First-principles data

trigonal HfSSe in P3m1
functional: HSEsol
theoretical Eg^dir: 2.307 eV

B2 NiMn in Pm-3m
functional: DFT-PBEsol
ρ_calc: 7.945 g/cm^3
mean nearest-neighbour distance: 2.489 Å
cell parameter a: 2.874 Å
mean Mn-site bond distance (CN = 8): 2.489 Å
experimental value: a = 2.98 Å (diffraction)

rhombohedral In₂TeSe in R3m
functional: DFT (LDA)
remark: without LO-TO splitting
highest optical phonon frequency at Γ: 212 cm^-1

orthorhombic vanadium tantalum molybdenum oxide (V₂TaMoO₈) in Cmmm, ε = -2.25% along [100], all other strain components zero
functional: DFT-PBE
electronic DOS in a window of about ±0.4 eV centered on the Fermi energy: 0.491 states/eV per atom
degree of spin polarisation around EF: 73.63 %
largest local magnetic moment (spin contribution): 1.517 Bohr magnetons
strain energy Es: 10.07 meV/atom
uniaxial stress σ (positive in tension): -12.66 GPa

tetragonal sodium copper indium phosphide (Na₂CuInP₂) in P4̄m2
functional: DFT-PBE
E_f: -0.3 eV atom⁻¹

TlCaF3 in Pm-3m, on the lattice of CsCaF3
functional: DFT (LDA)
VRH Poisson's ratio: 0.300
speed of sound (longitudinal, polycrystalline): 3.917 km/s
vt (polycrystal): 2.094 km/s
ΘD (elastic): 269.9 K

tungsten vanadium sulfide (WVS₄), free-standing 2D crystal, -1.5% equibiaxial in-plane strain
functional: DFT-PBE
mean nearest-neighbour distance: 2.362 Å
thickness d from the bottommost to the topmost atom: 3.080 Å
shortest V nearest-neighbour distance: 2.345 Å
longest V bond length in the first coordination shell: 2.377 Å

AgCuS in Cmcm, -2.4% biaxial strain in the (010) plane
functional: hybrid DFT (HSE06)
remark: doubtful: the step to a band edge, which was taken from another method's bands, may not hold here
theoretical Eg^dir: 0.815 eV
experimental value: unstrained AgCuS (room-temperature orthorhombic (beta), Cmc21): band gap = 1.25 eV (powder, 300 K, diffuse reflectance)